- TaWMoN3 [P3m1], Cl substituting for N (next to 3 Mo and 3 Ta), 1 in 12: GGA-PBEsol (remark: doubtful: it includes the strain energy of another functional's geometry) substitution energy 4.45 eV
- Ti2Si3C5 [Cm], B substituting for C (site 1 of 5), 1 in 15: GGA-PBEsol lattice parameter a 10.54 angstrom, lattice parameter b 3.179 angstrom, cell length c 7.808 angstrom, ⟨d⟩ from the doped site to its 4 NNs 2.029 angstrom, per-atom volume change ΔV/V$_0$ 1.193 %
- B$_3$NP$_2$ [Imm2], (100) slab, 9.0 Å thick film: revPBE (remark: doubtful: it includes the strain energy of another functional's geometry) surface formation energy 0.90 J m-2
- Al$_2$NP [R3m]: PBE+D3(BJ) elastic stiffness coefficient c$_{33}$ 284.5 GPa, elastic stiffness coefficient c$_{44}$ 51.47 GPa, Poisson's ratio ν$_H$ in the Hill approximation 0.311, empirically estimated Vickers hardness 7.582 GPa
- tiemannite (mercury(II) selenide): PBEsol0 calculated energy gap 0.82 eV [experimental value: band gap 0.0 eV (zero-gap material)]
- sodium orthothiostannate (Na$_4$SnS$_4$) [P$\bar{4}$2$_1$c], (001) slab, 3.5 Å thick film: PET-OMAD-S (machine-learned potential) surface formation energy 0.34 J m-2
- GeSi$_7$ [Fmm2]: GGA-PBE volume per atom 20.9 Å³/atom
- GeSi$_3$ [C2/m], (100) slab, 12.7 Å slab, dangling bonds saturated with H: GGA-PBE (remark: doubtful: it includes the strain energy of another functional's geometry) E$_{surf}$ with the bulk solid and H$_2$ molecules as reference states 0.211 J m-2
- tin(IV) oxide (SnO$_2$) [P3$_1$21], (0001) slab, 8.3 Å thick film: r²SCAN conduction band minimum below the vacuum level 5.47 eV [experimental value: SnO2 (P42/mnm): electron affinity 4.8 eV]
- Li2ZrN2 [P-3m1], (10-11) surface, 5.0 Å film: HSE06@PBE calculated E$_g$^dir 2.402 eV
- iron diantimonide (FeSb$_2$) [Pnnm], (001) slab, 7.8 Å thick film: GGA-PBE (remark: doubtful: it includes the strain energy of another functional's geometry) surface formation energy 1.26 J m-2
- TiV4Si3 [I4/mcm], (101) surface, 4.2 Å film: GGA-PBE DOS near E$_F$ (about ±0.2 eV) 0.963 states/eV per atom
- NbSi$_2$C$_3$ [P3m1], (11$\bar{2}$0) slab, 6.3 Å thick film: r²SCAN (remark: doubtful: it includes the strain energy of another functional's geometry) surface formation energy 2.08 J m-2
- MgZn7O8 [Pm], neutral O vacancy (site 3 of 8), 32-atom cell: GGA-PBE calculated maximum bandgap in the neighbourhood of the Fermi energy 1.636 eV, calculated energy gap between occupied and unoccupied states 1.636 eV
- MoSi2-type Al$_2$Fe [I4/mmm], (100) slab, 4.5 Å thick film: r²SCAN+rVV10 (remark: doubtful) electron work function 4.14 eV
- RbCs$_3$As$_4$O$_8$ [Pm]: PBE+D3(BJ) (remark: doubtful: the k-points may have missed a band edge, or a crossing of bands) calculated energy gap 3.56 eV
- zincite (zinc monoxide), (10$\bar{1}$0) slab, 5.6 Å thick film: RPBE+D3 conduction band minimum below the vacuum level 4.26 eV [experimental value: electron affinity 4.6 eV ((10-10) face)]
- InCd [Cmmm], (010) slab, 4.7 Å thick film: revPBE (remark: doubtful) DOS at the Fermi level 0.690 states/eV per atom
- WMo$_2$S$_3$Se$_3$, two-dimensional structure: r²SCAN (remark: doubtful) ionization potential (IP) 6.11 eV
- AlZnScO$_4$ [R3m], Hg on the Al site (Hg$_{Al}$), 1-in-4 replacement: SevenNet-0 (machine-learned potential) substitution energy 8.06 eV
- VCoSi [Pnma], (100) surface, 11.8 Å film: GGA-PBEsol average nearest-neighbor distance ⟨d$_{NN}$⟩ 2.306 angstrom, film thickness measured between the outermost atomic centers 11.56 angstrom, separation of the closest pair of atoms 2.207 angstrom
- NiAs-type titanium monosulphide, (10$\bar{1}$0) slab, 11.0 Å thick film: GGA-PBEsol electron work function 4.00 eV
- Sn2ZrTiS8 [P2/m]: PBE+D3(BJ) mass per unit volume 4.115 g/cm³, average nearest-neighbor distance ⟨d$_{NN}$⟩ 2.512 angstrom, lattice parameter a 6.316 angstrom, lattice parameter b 3.583 angstrom, cell length c 11.29 angstrom, β (conventional cell) 91.59 degrees
- TaTiSi$_4$ [F222], (110) slab, 8.3 Å thick film: r²SCAN average nearest-neighbor distance ⟨d$_{NN}$⟩ 2.509 angstrom, film thickness measured between the outermost atomic centers 7.239 angstrom, separation of the closest pair of atoms 2.464 angstrom